Computed values

1. CdGe2N4Sn (Cm, no. 8): r2SCAN volume 13.6 Å³/atom
2. S6Se2Sn3Zr (Cm, no. 8): MACE-MPA-0 (machine-learned potential) incompressibility 32 GPa
3. LaO3Sc (P3m1, no. 156): LDA lowest zone-center optical phonon frequency (negative if imaginary) 138.5 cm^-1
4. ordered Ge0.375Si0.625 (P3m1, no. 156), [1-100]–[0001] shear strain: +3.38%: GW (G0W0 from PBE) calculated electronic band gap 0.75 eV
5. EuH2 (Pnma, no. 62), -1.5% biaxial strain parallel to (001): PBEsol length of lattice vector a 5.843 angstrom, b-axis lattice constant 3.573 angstrom, c-axis lattice parameter 6.971 angstrom, crystallographic density Dx 7.027 g cm⁻³, average distance from each atom to its closest neighbor 2.344 angstrom, minimum first-shell distance around H 2.283 angstrom; vs measured: EuH2 (Pnma): a = 6.239, b = 3.796, c = 7.196 Å (diffraction, on the paper's own axes)
6. MoSTe, 2D slab: r²SCAN+rVV10 (remark: doubtful) conduction band minimum below the vacuum level 3.45 eV
7. 33R-SiC (R3m), -1.5% uniaxial strain along [11-20]: PBEsol me* 0.48 m_0; vs measured: unstrained SiC (α, wurtzite, P63mc): electron mass 0.6 m_e
8. CuO3Ta (R-3c, no. 167): PBE calculated electronic band gap 0.79 eV; vs measured: band gap 2.23 eV (powder, diffuse reflectance)
9. Cu5FBr4 (I4/mmm): GFN1-xTB (tight binding) incompressibility 62 GPa
10. PtS4V (C2/m, no. 12): PBE (remark: doubtful: it includes the strain energy of another functional's geometry) ΔHf -0.57 eV atom⁻¹
11. GaGeSbTe4 (I-4m2, no. 119): r²SCAN+rVV10 near-Fermi-level density of states (DOS, window half-width ≈ 0.2 eV) 0.410 states/eV per atom
12. GaAlBi2 (P3m1), -0.8% uniaxial strain along [0001]: PBEsol energy relative to the unstrained structure 0.509 meV/atom, uniaxial tensile stress (negative in compression) -0.622 GPa
13. NiPtSi2 (Pmc21, no. 26), -2.25% biaxial strain parallel to (001): RPBE (remark: doubtful: it includes the strain energy of another functional's geometry) energy relative to the unstrained structure 18.41 meV/atom
14. C2MoTi (P3m1, no. 156), using the MoSiC2 cell parameters: r2SCAN near-Fermi-level density of states (DOS, window half-width ≈ 0.2 eV) 0.494 states/eV per atom
15. ordered Bi2S1.5Se1.5, 2D slab: HSE06@PBE ionisation energy 6.19 eV
16. AgCaF6Ni (P-31c, no. 163): r2SCAN net magnetization 0.33 Bohr magnetons per atom
17. NiRu3 (P-6m2, no. 187), +2% biaxial strain parallel to (0001): PET-OMat-S (machine-learned potential) energy relative to the unstrained structure 16.03 meV/atom, average in-plane stress (tensile positive) 9.362 GPa
18. GaLa2NiSb4 (P-4m2, no. 115): PET-OMat-S (machine-learned potential) ΔHf -0.65 eV atom⁻¹
19. PbZrO3 (Amm2), +1.6% biaxial strain in the (010) plane, other dimensions held: r2SCAN me* 0.37 m_0
20. tetragonal HfO3Sr (I4/mcm, no. 140): PBEsol (remark: doubtful) c-axis lattice parameter 8.250 angstrom
21. WMoO4 (Cmmm), +1.5% uniaxial strain along [010]: PBE lowest zone-center optical phonon frequency (negative if imaginary) 152.9 cm^-1
22. HfO8SiZr2 (Pmmm, no. 47): MACE-MPA-0 (machine-learned potential) (remark: without LO-TO splitting) highest optical phonon frequency at Γ 856 cm^-1
23. ClFeO (P2/c, no. 13): LDA net magnetization 0.00 Bohr magnetons per atom
24. ordered Ge0.9Sn0.1 (R3m, no. 160): GFN1-xTB (tight binding) elastic modulus C33 121.0 GPa, elastic modulus C44 28.21 GPa, Poisson's ratio (Hill) 0.309, Vickers hardness (empirical model) 4.464 GPa, polycrystalline P-wave velocity 4.571 km s⁻¹, polycrystalline transverse sound velocity 2.404 km s⁻¹
25. CoCu (R-3m, no. 166): SevenNet-0 (machine-learned potential) lowest zone-center optical phonon frequency (negative if imaginary) 109.4 cm^-1
26. MoNbS6V2 (R3, no. 146): optB86b-vdW (remark: doubtful: it includes the strain energy of another functional's geometry) ΔHf -1.02 eV atom⁻¹
27. ordered Sn0.125Si0.875 (Amm2, no. 38), +2% biaxial strain parallel to (001): PBEsol0 calculated direct band gap 1.528 eV
28. AlGaO3 (R3c, no. 161), -1% biaxial strain parallel to (0001): LDA me* 0.36 m_0
29. CrGeNi4O8 (F-43m, no. 216): PBE+U ΔHf -1.61 eV atom⁻¹
30. ordered TiTa0.5Nb0.5W2 (P2/m, no. 10): SCAN near-Fermi-level density of states (DOS, window half-width ≈ 0.2 eV) 1.077 states/eV per atom
31. ordered Hf0.5Zr0.5NbO4 (Pmm2, no. 25), -1% biaxial strain parallel to (001): PET-MAD-S 1.6 (machine-learned potential) volume 10.7 Å³/atom
32. Cs2MnZnF6 (P4/mmm): PBE+U net magnetization 0.00 Bohr magnetons per atom